First-principles data

1. ZnCdTe₂ in P3m1: PBE cell length a 4.510 Å, c 29.85 Å, ρ_calc 5.470 g cm⁻³, mean nearest-neighbor separation 2.749 Å, smallest first-neighbour distance of zinc 2.680 Å, longest center-to-vertex distance in the Zn coordination polyhedron 2.736 Å
2. aktashite (Cu₆Hg₃As₄S₁₂), ε_[0001] = +1.5%, uniaxial: PBEsol calculated direct band gap 0.324 eV
3. Ti in Im-3m: PBE (remark: doubtful: the cell is unstable against strain in DFT) elastic stiffness constant C11 90.72 GPa, elastic stiffness constant C12 113.4 GPa, elastic stiffness constant C44 39.23 GPa
4. 3R-WS₂ in R3m: LDA volume per atom 17 Å³/atom [measured: volume = 17.74 Å³/atom (diffraction)]
5. MoO₂, sheet, ε_biax = +1% in plane: PBE ionization energy 6.6 eV
6. Mo₂Se₃Te in Pmm2, (010) in-plane biaxial strain of -2.25%, no out-of-plane cell relaxation: HSE06@PBE calculated electronic band gap 0.9 eV [measured: Mo2Se3Te (alloy, P63/mmc): optical gap = 1.42 eV (1 layer, photoluminescence peak)]
7. AlN in F-43m, +0.75% biaxial strain in the (111) plane: MEAM (force field) strain-induced change in total energy 1.360 meV atom⁻¹, average in-plane normal stress (+ tensile, − compressive) 2.758 GPa
8. Mn2SSe in P4mm: r²SCAN calculated electronic band gap 1.4 eV
9. BaTiO₃ in Pm3̄m, lattice fixed to that of SrTiO₃: WC (remark: doubtful) orientationally averaged effective hole mass (harmonic average) 1.132 m0
10. Ba2ZrPbO6 in P4/mmm: SevenNet-l3i5 (machine-learned potential) (remark: without LO-TO splitting) highest phonon wavenumber at q = 0 (without LO–TO splitting) 641 cm-1
11. Sn4S5Se3 in Cm, -4.5% biaxial strain in the (100) plane: PBEsol volume per atom 23 Å³/atom
12. stishovite (SiO₂): PBE+D2 average high-frequency dielectric constant 3.448 [measured: SiO2 (amorphous): electronic permittivity = 2.13]